Simulation summary

When the (11-20) surface of Hf2ZrNbN3 (R3m) (4.8 Å film) is calculated with r²SCAN, the surface energy γ is 2.30 J/m^2.

When substitutional Cu on the Au site in tetragonal Be12Au (No. 139) (substituted fraction x = 1/4) is calculated with AM05, the electronic DOS in a window of about ±0.4 eV centered on the Fermi energy is 0.247 states/eV per atom.

When a neutral Cu interstitial in SrCuCrS3 (P21/m) (24-atom cell) is calculated with r²SCAN, the maximum change in position of a host atom is 0.257 angstrom.

When a neutral missing vanadium atom (site 1 of 5) in tetragonal V14MoIr (No. 123) (32-atom cell, chemical potentials of the pure elements) is calculated with r²SCAN+SOC (remark: doubtful: it includes the strain energy of another functional's geometry), the E_form is 3.24 eV.

We ran r²SCAN on orthorhombic KPdH (No. 63) and found that its cell length a is 5.462 angstrom, its unit-cell parameter b is 8.875 angstrom and its unit-cell edge length c is 5.461 angstrom.

We ran r²SCAN on a neutral interstitial F atom in tetragonal TiV2MoO10 (No. 75) (28-atom simulation cell) and found that its total magnetization of the cell is 1 μB.

Measurements on ZnTe (P63mc) find a band gap of 2.3 eV (nanostructure, micro-photoluminescence of single nanowires at room temperature). We ran DD-r²SCANH on wurtzite zinc telluride and found that its calculated largest gap near EF is 2.621 eV and its calculated energy of the lowest unoccupied state relative to the highest occupied state is 2.621 eV.

When a neutral missing Cl atom in trigonal KNiRhCl6 (No. 149) (27-atom simulation cell) is calculated with WC, the total magnetization of the cell is 5 μB and the max. atomic spin moment ms is 1.421 μB.

When the (11-20) surface of Sc4Ag2ZnGa (R-3m) (7.1 Å film) is calculated with PBEsol, the electronic DOS in a window of about ±0.2 eV centered on the Fermi energy is 1.042 states/eV per atom.

When monoclinic VPt2SSe5 (No. 8) is calculated with LDA (remark: doubtful: it includes the strain energy of another functional's geometry), the E_form is -0.47 eV per atom.

When the (11-20) facet of rhombohedral PbSnSe2 (No. 166) (8.5 Å thick) is calculated with HSE06, the ionisation energy is 4.67 eV.

We ran AM05 on substitutional Si on the Ge site in hexagonal Mn3SnGe2 (No. 191) (substituted fraction x = 1/12) (remark: doubtful: it includes the strain energy of another functional's geometry) and found that its ΔE_sub is -0.37 eV.

We ran PBEsol on Sc6Pd5In (C2/m) and found that its electronic DOS in a window of about ±0.4 eV centered on the Fermi energy is 0.737 states/eV per atom.

When tetragonal SrNi2Si2N (No. 139) is calculated with PBEsol, the volume per atom is 14.2 Å^3/atom.

When rhombohedral MgCd3SeTe3 (No. 160) is calculated with evGW@r²SCAN, the calculated largest gap near EF is 1.882 eV and the calculated energy of the lowest unoccupied state relative to the highest occupied state is 1.882 eV.

We ran PBEsol on the (110) facet of cubic Mg2NiCu (No. 225) (8.7 Å thick) and found that its WF is 3.84 eV.